Computed values

[revPBE] CeCu2Si2 (I4/mmm): bulk modulus = 107 GPa [experiment: bulk modulus = 112 GPa (powder, synchrotron X-ray equation of state in a diamond-anvil cell)]
[RPBE] NdScO3 (Pnma): bulk modulus = 146 GPa
[PBE+D3] lithium iodide (Fm-3m): bulk modulus = 24 GPa [experiment: bulk modulus = 19.16 GPa (rock salt, single crystal, 295 K, adiabatic, ultrasonic pulse)]
[AM05] copper(II) metaarsenite (P4_2/mbc): bulk modulus = 13 GPa
[r²SCANh] layered perovskite Sr2RuO4 (I4/mmm): bulk modulus = 148 GPa
[SCAN] wolframite-type indium niobate: bulk modulus = 180 GPa [experiment: bulk modulus = 179 GPa (wolframite)]
[rev-vdW-DF2] scheelite-type lithium lutetium fluoride: bulk modulus = 87 GPa [experiment: bulk modulus = 85 GPa (tetragonal I4_1/a, Birch-Murnaghan fit to experimental P-V data)]
[r²SCAN+rVV10] chromite (FeCr2O4): bulk modulus = 200 GPa [experiment: bulk modulus = 203.7 GPa (298 K, adiabatic)]